1. HfZrN2 in P-6m2, #187, P-6m2 order with 50% unlike pairs: DFT-LDA (remark: doubtful: it includes the strain energy of another functional's geometry) relative energy taking the P-6m2 atomic ordering with 17% unlike-species pairs as zero -1.671 meV/atom
2. cubic lead(II) titanate, started as Pmmm: SCAN enthalpy of formation -2.6 eV/atom; vs measured: PbTiO3 (P4mm): formation enthalpy -1195 kJ/mol, or -2.4765 eV/atom (298 K)
3. Ga7P4Sb3 in Cm, +0.75% biaxial strain in the (001) plane: PET-MAD-S 1.6 (machine-learned potential) average volume per atom 24 Å³/atom
4. Li4NiHg2Sn in R3m, +1.6% uniaxial strain along [0001]: r2SCAN meta-GGA mean transverse normal strain -0.308 %
5. platinum digermanide in Pnnm, #58, +1% biaxial strain in the (100) plane: DFT (PBE) average volume per atom 18 Å³/atom; vs measured: unstrained PtGe2 (Pnnm): volume 17.39 Å³/atom (diffraction)
6. LuTaO4 in Pc: MACE-MPA-0 (machine-learned potential) isotropic shear modulus μ (Hill approximation) 63.26 GPa, E_Hill 166.2 GPa, polycrystalline Poisson's ratio ν (Hill average) 0.314, longitudinal sound velocity v_l (polycrystalline) 4.973 km s⁻¹, S-wave velocity of the polycrystalline material 2.590 km s⁻¹, elastic Debye temperature θ_D 373.6 K
7. lithium metaniobate in P2_1/c, #14, -1.5% uniaxial strain along [100]: DFT (PBEsol) unit cell dimension a 6.106 Å, cell length b 8.227 Å, cell parameter along the c axis 9.441 Å, ρ 4.141 g/cc, avg. NN distance r_NN 1.901 Å, shortest bond length from Li to its first coordination sphere 1.894 Å; vs measured: unstrained LiNbO3 (R3c): density 4.7 g/cm³ (single crystal, Li-deficient)
8. zinc-blende gallium mononitride in F-43m, #216: PET-OMAD-S (machine-learned potential) compression modulus 180 GPa; vs measured: GaN (P63mc): bulk modulus 210 GPa (isotropic average of measured elastic constants)
9. TaW2Mo2 in Fmm2, +1.5% shear strain between [001] and [100]: EAM (force field) strain energy per atom 1.372 meV/atom, shear stress component 1.818 GPa
10. 2H-tungsten(IV) telluride: DFT-LDA (remark: doubtful: it includes the strain energy of another functional's geometry) total energy with respect to the Pmn21 structure 22.07 meV/atom
11. tungstia in P4/nmm, #129, -3% biaxial strain in the (001) plane: DFT (PBEsol) (remark: doubtful) effective mass of electrons 0.25 mₑ; vs measured: unstrained WO3 (P21/c): electron mass 0.9 m_e (298 K, approximate value)
12. AuGaO2 in P6_3/mmc, #194, on the lattice of AgGaO2: PW91 (remark: doubtful) D(E) averaged from about 0.2 eV below to about 0.2 eV above E_F 0.054 states/eV per atom
13. C40 TaSi2 in P6422, +3% uniaxial strain along [1-100]: SCAN D(E) averaged from about 0.2 eV below to about 0.2 eV above E_F 0.328 states/eV per atom, strain energy per atom 13.15 meV/atom, uniaxial stress (+ tensile, − compressive) 9.517 GPa
14. PtPb in P63/mmc, +0.5% biaxial strain in the (10-10) plane: DFT (PBEsol) average volume per atom 22 Å³/atom; vs measured: unstrained PtPb (P63/mmc): volume 21.49 Å³/atom (diffraction)
15. Al2PAs in P3m1, #156, +1% uniaxial strain along [11-20]: PET-OMat-S (machine-learned potential) average volume per atom 22 Å³/atom
16. Ga2AlP3 in P3m1, #156: PBE+D3(BJ) average volume per atom 21 Å³/atom